Calculated properties

Task: estimate the r2SCAN result for rhombohedral Ga2NP (R3m, No. 160) (+3% (0001) biaxial strain).
Answer: lowest optical phonon frequency at Γ (imaginary shown as negative) 72.28 cm-1

Task: estimate the PET-OMat-S (machine-learned potential) result for cubic Zn2CuAs (Fm-3m, No. 225).
Answer: lowest optical phonon frequency at Γ (imaginary shown as negative) 42.59 cm-1

Q: What does PBEsol give for tetragonal CaCd3Zn (I4mm, No. 107)?
A: The lowest optical phonon frequency at Γ (imaginary shown as negative) is 70.66 cm-1.

Q: What does HISS give for monoclinic TlSbF4 (C2, No. 5) (-1% (001) biaxial strain)?
A: The lowest optical phonon frequency at Γ (imaginary shown as negative) is 40.02 cm-1.

Task: estimate the r2SCAN result for rhombohedral InAl3PSb3 (R3m, No. 160) (under uniaxial strain of -3% in the [11-20] direction, other dimensions fixed).
Answer: lowest optical phonon frequency at Γ (imaginary shown as negative) 40.75 cm-1

Q: What does LDA give for α-oxygen?
A: The lowest optical phonon frequency at Γ (imaginary shown as negative) is 137.4 cm-1.

Task: estimate the HSE06 result for ZrHfZn4 (F-43m).
Answer: lowest optical phonon frequency at Γ (imaginary shown as negative) 97.55 cm-1

Q: What does PET-OMat-S (machine-learned potential) give for tetragonal tantalum monoarsenide (I4_1md, No. 109)?
A: The lowest optical phonon frequency at Γ (imaginary shown as negative) is 121.9 cm-1.

Q: What does HSE06 give for triclinic rubidium tribromide (P-1, No. 2) (constrained to the KBr3 lattice)?
A: The lowest optical phonon frequency at Γ (imaginary shown as negative) is 19.30 cm-1.

Q: What does HSE06 give for Mg2Y2CuAu3 (I4mm)?
A: The lowest optical phonon frequency at Γ (imaginary shown as negative) is 37.40 cm-1.

Task: estimate the HSE06 result for monoclinic MgCd2Zn4O7 (Cm, No. 8) (-0.5% (001) biaxial strain).
Answer: lowest optical phonon frequency at Γ (imaginary shown as negative) 60.08 cm-1

Q: What does r2SCAN give for ZrAgAl (P-6m2) (+1.5% uniaxial strain along [0001], other dimensions held)?
A: The lowest optical phonon frequency at Γ (imaginary shown as negative) is 106.8 cm-1.

Q: What does PET-OMat-S (machine-learned potential) give for orthorhombic Ag2PbSeTe2 (Cmc2_1, No. 36)?
A: The lowest optical phonon frequency at Γ (imaginary shown as negative) is 18.84 cm-1.

Task: estimate the PET-OMAD-S (machine-learned potential) result for cubic Al2RuPd (Fm-3m, No. 225).
Answer: lowest optical phonon frequency at Γ (imaginary shown as negative) 190.9 cm-1

Task: estimate the HISS+SOC result for monoclinic LaThN2I (P2_1/m, No. 11) (pressure: 1 GPa).
Answer: lowest optical phonon frequency at Γ (imaginary shown as negative) 37.77 cm-1

Q: What does PBEsol give for antifluorite rubidium(I) oxide?
A: The lowest optical phonon frequency at Γ (imaginary shown as negative) is 106.7 cm-1.

Q: What does PBEsol give for Li5NBr2 (Immm)?
A: The lowest optical phonon frequency at Γ (imaginary shown as negative) is 80.56 cm-1, the orientationally averaged electronic relative permittivity εr,∞ is 3.838 and the n_avg (long-wavelength limit, mean over directions) is 1.959.

Q: What does PBEsol give for orthorhombic Li2GeSe3 (Imm2, No. 44) (+2% (001) biaxial strain)?
A: The lowest optical phonon frequency at Γ (imaginary shown as negative) is 43.81 cm-1.

Q: What does r2SCAN give for CsCuC2 (P42/mmc) (+1.5% uniaxial strain along [110], other dimensions held)?
A: The lowest optical phonon frequency at Γ (imaginary shown as negative) is 29.34 cm-1, the orientationally averaged electronic relative permittivity εr,∞ is 3.460 and the n_avg (long-wavelength limit, mean over directions) is 1.860.

Task: estimate the r2SCAN result for rhombohedral ScIn2AlN4 (R-3m, No. 166) (pressure: 2 GPa).
Answer: lowest optical phonon frequency at Γ (imaginary shown as negative) 97.41 cm-1, orientation-averaged phonon thermal conductivity at room temperature 7.500 W m⁻¹ K⁻¹, κph(300 K) perpendicular to the c axis 8.013 W m⁻¹ K⁻¹, lattice thermal conductivity parallel to c (300 K) 6.474 W m⁻¹ K⁻¹ and mean κ_lat of the monoisotopic crystal at room temperature 7.506 W m⁻¹ K⁻¹

Task: estimate the PBEsol result for rhombohedral Ba2RhPd (R3m, No. 160) (under uniaxial strain of +2.25% in the [1-100] direction, other dimensions fixed).
Answer: lowest optical phonon frequency at Γ (imaginary shown as negative) 48.88 cm-1

Task: estimate the HSE12s result for cubic IrPdCuGa (F-43m, No. 216).
Answer: lowest optical phonon frequency at Γ (imaginary shown as negative) 154.7 cm-1

Task: estimate the MEAM (force field) result for VPt3 (Pm-3m) (+2% uniaxial strain along [111]).
Answer: lowest optical phonon frequency at Γ (imaginary shown as negative) 121.0 cm-1

Q: What does r2SCAN give for rhombohedral bismuth iron oxide ([0001] axis strained uniaxially by -1%)?
A: The lowest optical phonon frequency at Γ (imaginary shown as negative) is 83.02 cm-1.

Q: What does r2SCAN give for PtZnC4N4 (P42/mcm)?
A: The lowest optical phonon frequency at Γ (imaginary shown as negative) is 37.00 cm-1, the orientationally averaged electronic relative permittivity εr,∞ is 2.680, the n_avg (long-wavelength limit, mean over directions) is 1.637 and the linear birefringence (e-ray index minus o-ray index) is 0.133.

Q: What does PET-OMat-S (machine-learned potential) give for Ti6Nb3NiPd2 (Cmmm) (+1.12% shear strain between [100] and [001])?
A: The lowest optical phonon frequency at Γ (imaginary shown as negative) is 65.14 cm-1.

Task: estimate the r2SCAN result for trigonal TaSi2C3 (P3m1, No. 156).
Answer: lowest optical phonon frequency at Γ (imaginary shown as negative) 97.90 cm-1

Q: What does Hartree-Fock give for gamma-Ge3N4 (Fd-3m) (-1% uniaxial strain along [001])?
A: The lowest optical phonon frequency at Γ (imaginary shown as negative) is 163.9 cm-1.

Q: What does PBEsol give for hexagonal InCu (P6_3/mmc, No. 194) (pressure: 10 GPa)?
A: The lowest optical phonon frequency at Γ (imaginary shown as negative) is 128.1 cm-1.

Q: What does PBEsol give for orthorhombic LaLuNiCu (Amm2, No. 38)?
A: The lowest optical phonon frequency at Γ (imaginary shown as negative) is 88.44 cm-1, the λe-ph is 0.586 and the electron mean free path (EMFP) at room temperature is 3.452 nm.

Q: What does PBEsol give for rhombohedral CdZn4Se5 (R3m, No. 160) (-0.75% (0001) biaxial strain)?
A: The lowest optical phonon frequency at Γ (imaginary shown as negative) is 30.01 cm-1.

In experiments on Sc2Si2O7 (C2/m), the thermal conductivity is 9.3 W/(m K) (polycrystal, 295 K, steady-state thermoreflectance).
Task: estimate the r2SCAN result for thortveitite-type scandium pyrosilicate.
Answer: lowest optical phonon frequency at Γ (imaginary shown as negative) 139.4 cm-1, orientation-averaged phonon thermal conductivity at room temperature 10.28 W m⁻¹ K⁻¹ and mean κ_lat of the monoisotopic crystal at room temperature 10.30 W m⁻¹ K⁻¹